First-principles data

* chalcopyrite ZnSnN2 [I-42d]: PET-MAD-S 1.6 (machine-learned potential) volume 13.5 Å³ per atom
* TaPt [Cmcm]: r²SCAN volume 16.6 Å³ per atom
* alpha-Bi2SeO5, uniaxially strained by -0.8% along [001]: r²SCAN+D3(BJ) volume 15.8 Å³ per atom; vs measured: unstrained Bi2SeO5 (Aem2): volume = 15.91 Å³/atom (293 K, diffraction)
* MoPt2-type VNi2, uniaxially strained by +3% along [001]: r²SCAN volume 11.2 Å³ per atom; vs measured: unstrained VNi2 (Immm): volume = 11.57 Å³/atom (diffraction)
* MgCdS2 [P-4m2], -3.6% biaxial strain in the (001) plane: BLYP volume 24.8 Å³ per atom
* RbNaTe [P4/nmm]: r²SCAN volume 37.5 Å³ per atom
* Sr2Ag2PAs [P-6m2], at 2 GPa: r²SCAN+D4 volume 23.1 Å³ per atom
* MgYPdAg [F-43m]: r²SCAN volume 20.0 Å³ per atom
* Ti2GaN [R-3m]: HISS volume 12.6 Å³ per atom
* YLiGa [P6_3/mmc], under 4 GPa pressure: PET-OMat-S (machine-learned potential) volume 19.5 Å³ per atom
* LaMn2AlGaB [P4mm]: GGA-PBEsol volume 15.3 Å³ per atom
* YZn5 [F-43m]: GGA-PBEsol volume 16.6 Å³ per atom; vs measured: YZn5 (P6/mmm): volume = 17.00 Å³/atom (diffraction)
* SnPo [F-43m]: OFR2 volume 46.4 Å³ per atom
* NbTa2W3 [P2/m]: HSE volume 16.7 Å³ per atom
* Ba2Al7Ge [P-4m2]: PET-OMat-S (machine-learned potential) volume 23.8 Å³ per atom
* K6Au2IBr3 [C2]: HISS volume 39.0 Å³ per atom